Computed values

formula & space group & case & theory & calculated band gap [eV] & experiment \\
\hline
CrHfTa & #74 & - & HSE & 0.0 & - \\
C3Nb4V2(10-10) surface & #157 & 18.2 Å slab & HISS & 0.0 & - \\
InSSe & #8 & - & r²SCAN50 & 3.2 & - \\
RuSeSn & #14 & - & HSE & 0.0 & - \\
Rh3Si(101) surface & #140 & 4.3 Å slab & HSEsol & 0.0 & - \\
MoO4Zn(110) surface & #13 & 10.8 Å slab & HISS & 4.6 & MoO4Zn (P2/c): optical gap 3.17 eV (at an unstated temperature, by optical absorption, on a powder of microcrystals) \\
AlCu2S4Tl & #82 & - & M08-SO & 3.5 & - \\
Au2Cu3InSn6 & R-3 & (11-20) surface, 11.2 Å film & GGA-PBEsol & 0.0 & - \\
Mo5Ta2Ti & #139 & - & SG4 & 0.0 & - \\
D019 SnTi3(10-10) surface & #194 & 15.2 Å slab & HSEsol & 0.0 & - \\
In2PAs & Pmc21 & (010) surface, 21.9 Å film & LAK & 1.1 & - \\
IrPd8(001) surface & #139 & 7.7 Å slab & vdW-DF2 & 0.0 & - \\